At the PBE level, wurtzite-stannite MnCu2GeS4 (remark: doubtful: the gap is so narrow that the bands may be inverted) shows a hole mass (harmonic mean over directions) of 0.323 m_e.
According to LDA, a substitutional In impurity at the Ge site in manganese metagermanate ilmenite (1 in 8) has a net spin moment of the cell of 1 μB and a largest spin moment on one atom of 4.689 μB.
According to PBE+D3(BJ), a neutral Ge vacancy (site 1 of 5) in SiGe5N8 (space group Pm) (28-atom cell) has a calculated widest gap near the Fermi level of 1.371 eV and a calculated gap between filled and empty levels of 0.082 eV.
At the PET-OMat-S (machine-learned potential) level, a neutral C vacancy (site 3 of 3) in Ta3Ti2C5 (space group C2/m) (30-atom cell, from the pure elements) shows a formation energy of 0.7 eV.
At the HSEsol level, half-Heusler lithium zinc arsenide (space group F-43m) shows a calculated band gap of 1.5 eV. In experiments on it, the band gap is 1.5 eV (direct).
At the PET-OMat-S+D3(BJ) (machine-learned potential) level, the (001) surface of Hg2P3Cl (space group C2/c) (7.5 Å film) shows a surface energy of 0.8 J/m2.
At the PBEsol level, the (010) TiGeO4 surface (space group Cmmm) (9.6 Å film) shows a surface energy of 1.1 J/m2.
At the LAK level, ZrHf4Se10 (space group C2/m) (remark: doubtful: it includes the strain energy of another functional's geometry) shows a formation energy of -1.5 eV/atom.
At the PBE level, rock-salt PbSe (space group Fm-3m) (remark: doubtful: it includes the strain energy of another functional's geometry) shows a formation energy of -0.6 eV/atom. When it is measured, the formation enthalpy is -23.9 kcal/mol (298 K).
According to revPBE, the (100) surface of LaMnSi (space group P4/nmm) (10.0 Å film) has a work function of 2.7 eV. Measurements on LaMnSi (P4/nmm) find a work function of 3.2 eV.
At the LDA level, the (100) orthorhombic magnesium germanium nitride surface (space group Pna21) (13.7 Å film) shows an electron affinity of 3.5 eV.
According to LDA, SrCaZnWO6 (space group Pc) has a formation energy of -2.8 eV/atom.
At the r²SCAN level, a two-dimensional structure of GaIn5Te3Se3 (space group Cm) (2 layers) (remark: doubtful) shows an electron affinity of 4.1 eV.
At the PBE level, a substitutional Sb dopant in elemental sulfur (space group P3121) (1 in 27) shows a net spin moment of the cell of 1 μB and a largest spin moment on one atom of 0.310 μB.
According to PBEsol, RuFe (space group Fd-3m) (remark: not the ground state) has a volume of 12 Å³/atom.
At the PBEsol level, Al3In2P4As (space group Cm) shows a lattice constant a of 6.938 Å, a lattice constant b of 20.02 Å and a lattice constant c of 4.009 Å.
According to PET-MAD-S 1.6 (machine-learned potential), Si3CGe2 (space group P3m1) has a volume of 17 Å³/atom.
At the PBE level, the (101) Cr2BaAs2 surface (space group I4/mmm) (11.5 Å film) (remark: not the ground state) shows a density of states within about 0.2 eV of the Fermi level of 0.660 states/eV per atom, a spin polarisation near the Fermi level of -15.40 % and a largest spin moment on one atom of 3.461 μB.
At the PBEsol level, the (110) Cu2Ni3 surface (space group I4/mmm) (7.0 Å film) shows a mean distance to the nearest neighbour of 2.409 Å, a distance between the film's outermost nuclei of 5.258 Å and a shortest distance between two atoms of 2.369 Å.
According to PET-OMAD-S (machine-learned potential), TaMoN2 (space group Pmm2) has a formation energy of -1.0 eV/atom.
According to PET-OMAD-S (machine-learned potential), Pb2TaScGe2 (space group C2) has a volume of 20 Å³/atom.
At the LDA level, a two-dimensional structure of BiSbSe2Te shows a lattice constant a of 4.103 Å, a lattice constant b of 7.121 Å and a height between the outermost atoms of 7.198 Å.
At the LDA level, α-dibismuth triselenide shows a volume of 27 Å³/atom. As measured, it has a volume of 28.38 Å³/atom (diffraction).
At the r²SCAN level, the (100) NiCoSi4 surface (space group Pmmn) (7.6 Å film) (remark: doubtful: it includes the strain energy of another functional's geometry) shows a surface energy of 1.8 J/m2.
At the PBE level, a substitutional Al impurity at the Ge site (4-fold site) in Be2CaGe2 (space group Cmme) (1 in 12) shows a substitution energy of 0.0 eV.
According to PBE, the (111) Cd3Pd surface (space group Pm-3m) (4.8 Å film) (remark: doubtful) has a density of states within about 0.2 eV of the Fermi level of 0.349 states/eV per atom.
At the PBEsol level, a substitutional Bi impurity at the Sb site in AgLi2Sb (space group Cmcm) (1 in 8) (remark: doubtful: it includes the strain energy of another functional's geometry) shows a substitution energy of 0.3 eV.
At the PBE level, the (001) Ta3Ge4Si2 surface (space group C222) (6.7 Å film) shows a work function of 4.4 eV.
According to LDA, a neutral vacancy on the N sublattice (site 2 of 4) in α-trigermanium tetranitride (28-atom cell, Ge-rich) (remark: doubtful: it includes the strain energy of another functional's geometry) has a formation energy of 2.7 eV.
According to PBE, NbSnS4 (space group C2/m) has a calculated band gap of 0.0 eV.
At the PET-OMat-S (machine-learned potential) level, the (110) WTl2Cl6 surface (space group Fm-3m) (10.7 Å film) shows a surface energy of 0.0 J/m2.
According to BLYP, W2NbC2N (space group P3m1) has a density of states within about 0.4 eV of the Fermi level of 0.194 states/eV per atom.